DFT results

Ti2ZrNi4Sb4 in #121, [100]–[001] shear strain: +4.5% / DFT (PBEsol) (remark: without LO-TO splitting) / top zone-centre optical mode 282 1/cm
Ag2AuSbTe4 in #121 / DFT (PBEsol) (remark: without LO-TO splitting) / top zone-centre optical mode 160 1/cm
Al3GaSb2Bi2 in Fmm2, -3% uniaxial strain along [010] / HSE06 hybrid DFT (remark: without LO-TO splitting) / top zone-centre optical mode 331 1/cm
Ir2Ni in #164, under uniaxial strain of -1% in the [11-20] direction / DFT (PBEsol) (remark: without LO-TO splitting) / top zone-centre optical mode 268 1/cm
MgSiO3 in #11 / DFT-LDA (remark: without LO-TO splitting) / top zone-centre optical mode 1035 1/cm [lab value: MgSiO3 (R-3): highest zone-centre phonon = 802 cm⁻¹ (powder, 293 K, Raman spectroscopy)]
Na2MgSnSe4 in I-4, at 1.5 GPa / DFT (PBEsol) (remark: without LO-TO splitting) / top zone-centre optical mode 324 1/cm
SrCu4P2 in #166 / DFT (PBEsol) (remark: without LO-TO splitting) / top zone-centre optical mode 298 1/cm
MgPbHg2S4 in #121 / r2SCAN meta-GGA (remark: without LO-TO splitting) / top zone-centre optical mode 328 1/cm
BaSrAuSb in #216 / HSE06 hybrid DFT (remark: without LO-TO splitting) / top zone-centre optical mode 102 1/cm
InAl5AsSb5 in #156, at p = 6 GPa / DFT (PBEsol) (remark: without LO-TO splitting) / top zone-centre optical mode 391 1/cm
LaCoSi in I41md, on the lattice of LaPdSi / DFT (PBEsol) (remark: without LO-TO splitting) / top zone-centre optical mode 256 1/cm
ScIn3Se6 in R3m / rVV10 (remark: without LO-TO splitting) / top zone-centre optical mode 251 1/cm
ZrPtPdZn in #44, fixed ZrPtNiZn cell / HSE06 hybrid DFT (remark: without LO-TO splitting) / top zone-centre optical mode 215 1/cm
BaAg2GeSSe3 in #1, uniaxially strained by +2% along [100], zero transverse strain / DFT (PBEsol) (remark: without LO-TO splitting) / top zone-centre optical mode 352 1/cm
In2AlPAs2 in #8 / DFT (PBEsol) (remark: without LO-TO splitting) / top zone-centre optical mode 407 1/cm
GeSi5C2 in #25, uniaxially strained by +3.6% along [100], zero transverse strain / GFN1-xTB (tight binding) (remark: without LO-TO splitting) / top zone-centre optical mode 526 1/cm